DFT results

## MoSe4W (space group P-6m2), W_{Se}⁰ defect (next to 3 W), 24-atom cell, from the pure elements
rev-vdW-DF2 results
formation enthalpy: 5.7 eV

## rutile MgF2 (space group P42/mnm)
HSE06@PBE results
theoretical lowest direct bandgap: 9.105 eV
experiment: band gap 12.2 eV

## Pt4S4TeSe3, Ga substituting for Pt (next to 3 S and 3 Se) in a sheet, 25% Ga
DFT-LDA results
remark: doubtful
WF: 6.3 eV

## KNiS2 (space group C2/c), (001) surface, 7.6 Å film
AM05 results
near-Fermi-level density of states (DOS, window half-width ≈ 0.2 eV): 0.912 states/eV per atom

## As2BGa2Sb (space group P3m1), (11-20)-oriented surface, 5.8 Å film
r²SCAN results
EA: 4.9 eV

## SnBiSbTe4 (space group R3m)
r2SCAN+rVV10 results
remark: doubtful: it includes the strain energy of another functional's geometry
ΔHf: -0.2 eV/atom

## chalcopyrite copper indium selenide, (110)-oriented surface, 6.1 Å film
GGA-PBEsol results
EA: 4.5 eV
experiment: CuInSe2 (chalcopyrite, I-42d): electron affinity 4.58 eV (300 K)

## N4Ti3W (space group P-3m1), V_{N}⁰ defect (next to 6 Ti), 32-atom cell, from the pure elements
PET-OMat-S (machine-learned potential) results
formation enthalpy: 3.2 eV

## AsGaNi2 (space group Pmn21), (100)-oriented surface, 5.1 Å film
MACE-MPA-0 (machine-learned potential) results
E_surf: 1.2 J m⁻²

## Al2GaInP4 (space group Pm)
r²SCAN results
mean separation ⟨d⟩ between indium and its 4 closest neighbors: 2.518 Å
mean separation ⟨d⟩ between aluminum and its 4 closest neighbors: 2.376 Å

## PtSe4Sn (space group C2/m)
PBE+D3(BJ) results
ΔHf: -0.4 eV/atom

## Ge3H2Sn3, sheet, with Br for the outermost H
GGA-PBEsol results
WF: 5.5 eV

## Pb2STe (space group R-3m)
r²SCAN results
V/N: 31 A^3/atom

## RhSn (space group P213), (001)-oriented surface, 7.6 Å film
optB88-vdW results
WF: 4.6 eV

## beta-trisilicon tetranitride (space group P63/m), C_{N} defect (site 1 of 2), 6.25% C
GGA-PBE results
total spin moment ms of the cell: 1 μ_B
maximum site-projected spin moment: 0.230 μ_B

## Janus PtSSe, sheet, 1 layer
PBE+D3(BJ) results
cleaving energy: 0.6 J m⁻²

## Al3As2In3N4 (space group P3m1), Al_{i}⁰ defect, 36-atom cell
GGA-PBEsol results
near-Fermi-level density of states (DOS, window half-width ≈ 0.4 eV): 0.104 states/eV per atom

## chalcopyrite magnesium silicon arsenide (space group I-42d), (110)-oriented surface, 6.3 Å film
r²SCAN results
EA: 4.7 eV

## Ge4HfSi4V3 (space group C222)
GGA-PBEsol results
density: 7.170 g/cm3
average nearest-neighbor distance ⟨dNN⟩: 2.525 Å
lattice constant a: 8.307 Å
b lattice parameter: 8.568 Å
unit-cell parameter c: 4.778 Å
mean separation ⟨d⟩ between vanadium and its 10 closest neighbors: 2.667 Å

## C2N3Ti5 (space group C2/m), (100)-oriented surface, 13.4 Å film
GGA-PBEsol results
E_surf: 2.1 J m⁻²

## NbSe8W3 (space group Pmm2), V_{Se}⁰ defect (site 2 of 4), 24-atom cell, from the pure elements
PBE+D3(BJ) results
formation enthalpy: 2.7 eV

## I4MgPb (space group P-3m1), V_{I}⁰ defect (next to 3 Pb), 24-atom cell
PBE+D3(BJ) results
total spin moment ms of the cell: 1.001 μ_B
maximum site-projected spin moment: 0.129 μ_B

## C3GeSi4 (space group P-43m), Sb_{Si} defect, 1 in 16
DFT-LDA results
near-Fermi-level density of states (DOS, window half-width ≈ 0.4 eV): 0.052 states/eV per atom

## boric oxide (space group R-3c), sheet, 2 layers
r2SCAN+rVV10 results
effective mass of electrons: 0.60 m₀

## WZ gallium(III) arsenide, (11-20)-oriented surface, 8.0 Å film
GGA-PBEsol results
E_surf: 0.6 J m⁻²
experiment: GaAs (F-43m): surface energy 0.87 J/m² ((110) face, fracture energy, fracture experiments)

## Hg2Mg, (001) film, about 14 Å thick (on the ordered crystal's own axes), with Ag for the outermost Hg
vdW-DF-C09 results
WF: 3.9 eV

## CdLi2Pd (space group Fm-3m), In_{Cd} defect, 25% In
r²SCAN results
lattice constant a: 6.203 Å
average bond length at the dopant site (8 nearest neighbors): 2.719 Å
relative change in mean atomic volume: 0.011 %

## B2 AlPt, V_{Al}⁰ defect, 32-atom cell
GGA-PBEsol results
mean outward displacement of first-shell atoms from the defect site: 0.085 Å
maximum host-atom displacement: 0.106 Å

## Al2In3P5 (space group Imm2), V_{Al}⁰ defect, 30-atom cell
PBE+D3 results
remark: doubtful: the moment doesn't fit the electron count, so bands are partly filled on this k-mesh
total spin moment ms of the cell: 1.338 μ_B
maximum site-projected spin moment: 0.380 μ_B

## MgSe2Zn (space group R-3m)
GGA-PBEsol results
V/N: 19 A^3/atom

## C3Hf2Ti (space group P2/m), Sc_{Hf} defect (site 2 of 3), 12.5% Sc
GGA-PBEsol results
lattice constant a: 5.528 Å
b lattice parameter: 3.193 Å
unit-cell parameter c: 7.815 Å
average bond length at the dopant site (6 nearest neighbors): 2.320 Å
relative change in mean atomic volume: -0.070 %

## CuPt-ordered AsGa2P, (11-20)-oriented surface, 4.0 Å film
HSE06@PBE results
theoretical band gap: 2.4 eV
experiment: bulk AsGa2P (alloy, F-43m): band gap 2.0 eV (300 K)